Calculated properties

Calculations on Al2FeMn (No. 225) with HSE yield a magnetic moment of 1.45 μB per atom. As measured, Al2FeMn (alloy, Pm-3m) has a saturation moment per atom of 0.4725 μB (5 K, vibrating sample magnetometry).
With r²SCAN, we obtain for an AsTi2(001) slab (No. 62) (8.1 Å film) a surface energy of 1.85 J/m².
Calculations on the (100) surface of VCr5 (Cmmm) (12.0 Å film) with r2SCAN+rVV10 yield a density of states within about 0.2 eV of the Fermi level of 0.734 states/eV per atom.
With DFT-LDA, we obtain for BrHIY (No. 164) a theoretical smallest direct gap of 3.177 eV.
With r²SCAN, we obtain for Al3PAs2 (Cmc21) a hole mass (harmonic mean over directions) of 0.385 m_e.
Calculations on an Ag substitutional on Au in AuBi2La (No. 129) (1 in 8) with BEEF-vdW (remark: doubtful: it includes the strain energy of another functional's geometry) yield a substitution energy of 0.25 eV.
Calculations on Se4Ta (No. 124) with r²SCAN yield a density of 7.203 g/cm³, a mean distance to the nearest neighbour of 2.575 Å, a lattice constant a of 5.969 Å, a lattice constant c of 6.430 Å and a mean distance from Se to its 5 nearest neighbours of 2.795 Å.
Calculations on Ba2SrIn (I-4) with GGA-PBEsol yield an elastic constant C33 of 20.90 GPa, an elastic constant C44 of 5.02 GPa and a Poisson's ratio (Hill average) of 0.389.